* Zr2AgAl [I4/mmm], (100) surface, 8.6 Å film: vdW-DF2 work function Φ 3.48 eV
* HfRhAl [Pnma, orthorhombic]: r2SCAN+SOC (remark: doubtful: it includes the strain energy of another functional's geometry) formation energy from the elements -0.91 eV atom⁻¹
* USi3 [Pm-3m, cubic]: PBEsol mean density of states in a window of roughly ±0.4 eV centred on E_F 0.822 states/eV per atom
* PbSbO2I [Cmcm, orthorhombic], (100) slab, t_film = 8.6 Å: HISS calculated min. direct gap 2.587 eV [observed: bulk PbSbO2I (alloy, I4/mmm): band gap = 2.48 eV (UV/Vis diffuse reflectance)]
* ordered Hf0.5Zr0.5NbN2 [P3m1, trigonal], (11-20) slab, t_film = 6.1 Å: PBEsol work function Φ 3.89 eV
* Zr3Ti3GaSb2 [P-62m, hexagonal], neutral v_Zr, pure-element reservoirs, 27-atom supercell: HSE06 (remark: doubtful: it includes the strain energy of another functional's geometry) formation enthalpy 3.57 eV
* In4GaPAs4 [Cm]: HSE06 shortest interatomic distance d_min 2.388 Å
* Zn4In4GaGe3 [P1]: SevenNet-l3i5 (machine-learned potential) (remark: doubtful: it relaxed to a cell whose proportions differ from the given one's by over 8%) modulus of rigidity (Hill average) 7.61 GPa, polycrystalline Young's modulus (Hill) 21.64 GPa, max. Γ phonon freq. (computed cell) 175.8 cm-1, ΔE_mix vs. C2/m ZnInGa and C2/m ZnInGe 0.942 meV per atom, Poisson's ratio ν_H in the Hill approximation 0.421, longitudinal wave velocity of the polycrystalline aggregate 2.896 km/s
* ordered In0.625Al0.375As [P222, orthorhombic], neutral Al_In (site 4 of 4), pure-element reservoirs, 32-atom supercell: r2SCAN formation enthalpy -0.37 eV
* ordered Sr0.75Ca0.25Al2 [Cm, monoclinic], neutral v_Sr (next to 12 Al, 3 Ca and 1 Sr), 36-atom supercell: LDA mean density of states in a window of roughly ±0.4 eV centred on E_F 0.516 states/eV per atom
* CoPdSi [P4/nmm, tetragonal], Ga_Si, 1-in-8 replacement: r2SCAN substitution energy E_sub 0.47 eV
* ScGa2AlN4 [P-4m2], neutral Sc-on-Al antisite, 32-atom cell: r2SCAN average nearest-neighbor outward relaxation at the defect site 0.147 Å, maximum atomic displacement in the host lattice 0.150 Å
* SrCa5S6 [C2/m, monoclinic], P_S (site 2 of 2), 1-in-24 replacement: DD-r2SCANH (remark: doubtful) calculated maximum gap around the Fermi energy 2.137 eV
* Mg6S5Se [C2/m, monoclinic], As_Se, 1-in-6 replacement: HSE06 calculated maximum gap around the Fermi energy 1.801 eV, calculated electronic gap between occupied and empty levels 0.895 eV, net spin magnetisation per cell 1 Bohr magnetons, maximum local spin moment 0.440 Bohr magnetons
* Co2PdNi [I-4m2, tetragonal], neutral v_Co (site 2 of 2), pure-element reservoirs, 32-atom supercell: MACE-MPA-0 (machine-learned potential) formation enthalpy 1.34 eV
* MgLa2CoC [P4/mmm, tetragonal], Fe_Co, 1-in-6 replacement: HSE12s mean density of states in a window of roughly ±0.4 eV centred on E_F 0.536 states/eV per atom
* ilmenite-type CuVO3 [R-3, rhombohedral], Rh_V, 1-in-8 replacement: vdW-DF2 calculated maximum gap around the Fermi energy 0.610 eV, calculated electronic gap between occupied and empty levels 0.000 eV
* Ba2GeO4 [P21/m, monoclinic]: HSE06 average distance from Ge to its 4 nearest neighbors 1.762 Å
* Ta3Pd [Cmmm, orthorhombic], (100) slab, t_film = 8.6 Å: mBEEF work function Φ 3.98 eV
* NbRu2Al [Fm-3m, cubic], Au_Nb, 1-in-8 replacement: r2SCAN mean density of states in a window of roughly ±0.4 eV centred on E_F 0.257 states/eV per atom
* NaBeAs [P63/mmc, hexagonal], neutral v_As, pure-element reservoirs, 54-atom supercell: MACE-MPA-0 (machine-learned potential) formation enthalpy 3.44 eV
* W2Ru5Ir [I4/mmm]: r2SCAN lattice parameter along the a axis 5.430 Å, cell parameter along the c axis 7.670 Å
* Hf2TiC2 [C2/m, monoclinic], (100) slab, t_film = 9.5 Å: vdW-DF3-opt1 work function Φ 3.41 eV
* Li2H2Zn2C2SeO7 [Cm, monoclinic], distant dopant pair: r2SCAN defect pairing energy (negative when pairing is favourable) -0.312 eV